Computed values

* BeP2Si [No. 122]: r2SCAN+rVV10 energy of formation -0.5 eV per atom
* CdTe2Zn [No. 115]: DFT (r2SCAN) net moment 0.0 μB per atom
* CaCl2 [P-62m]: DFT (r2SCAN) electronic permittivity by r2SCAN 3.32
* CaLaMn2Si2 [No. 99]: DFT (r2SCAN) volume 21 Å³ per atom
* B2 FeCo [Pm-3m]: phonons alone in PBEsol, with the spins held in order, at 300 K phonon-limited resistivity at 300 K 2.45 μΩ cm, phonon-limited mean free path of electrons at 300 K 59.9 nm [measured: FeCo (phase not stated): resistivity = 7 μΩ cm (298 K, V-free equiatomic alloy)]
* TlMnO(OH)3 [P-1]: r2SCAN+U+rVV10 computed least direct gap 2.27 eV
* DyNaO6Ti2 [No. 44]: DFT (r2SCAN) energy of formation -3.3 eV per atom
* Br2H2O2 [No. 14]: r2SCAN+rVV10 net moment 0.0 μB per atom
* CsCl-type LaZn [No. 221]: the RPA on formation and cohesion (on PBEsol's orbitals) formation energy by the RPA -0.30 eV per atom [measured: formation enthalpy = -59.99 kJ/mol (powder, 298 K, solution calorimetry in liquid tin)]
* EuMg2Pd [No. 63]: DFT (r2SCAN) energy of formation -0.5 eV per atom
* Br6Hg2Te [No. 1]: r2SCAN+rVV10 density 5.76 g/cm³, energy above competing phases 71 meV/atom, cohesive energy 1.84 eV/atom
* VBrCl [Pbcm]: r2SCAN+U+rVV10 largest atomic moment 2.47 μB, magnetisation 0.00 T, lead of parallel spins over the best other order -119 meV per magnetic atom
* Ir2LaSi [No. 63]: DFT (r2SCAN) computed band gap 0.0 eV
* Al3InTe6 [No. 1]: DFT (r2SCAN) volume 34 Å³ per atom
* GeHNaO3 [No. 4]: hybrid DFT (HSE06) computed least direct gap 5.00 eV
* YB2Br [I4/mmm]: DFT (PBE) energy of formation -0.8 eV per atom